DFT results

[SCAN] cubic strontium fluoride, at a pressure of 20 GPa: volume = 13.5 Å³/atom; vs measured: SrF2 (Fm-3m) at ambient pressure: volume = 15.54 Å³/atom (diffraction)
[PBE] B1 rubidium chloride: volume = 37.5 Å³/atom; vs measured: volume = 35.60 Å³/atom (diffraction)
[rigid-ion Morse (force field)] MgZnO₂ [P-6m2], uniaxially strained by -1% along [1-100]: volume = 11.0 Å³/atom
[PET-MAD-S 1.6 (machine-learned potential)] rutile magnesium fluoride [P4₂/mnm], uniaxially strained by +1% along [001]: volume = 10.8 Å³/atom; vs measured: unstrained MgF2 (P42/mnm): volume = 10.88 Å³/atom (diffraction)
[MS2] KAs₄O₆Br [P6/mmm]: volume = 18.2 Å³/atom; vs measured: volume = 17.86 Å³/atom (diffraction)
[PBEsol] B2 NiAl [Pm-3m]: volume = 11.7 Å³/atom; vs measured: volume = 11.96 Å³/atom (diffraction)
[r²SCAN] CaZn2Sb2 [P-3m1], +2% biaxial strain in the (0001) plane: volume = 26.2 Å³/atom; vs measured: unstrained CaZn2Sb2 (P-3m1): volume = 25.50 Å³/atom (diffraction)
[PW91] hcp yttrium [P6₃/mmc], at a pressure of 4.5 GPa: volume = 29.6 Å³/atom; vs measured: Y (P63/mmc) at ambient pressure: volume = 33.79 Å³/atom (diffraction)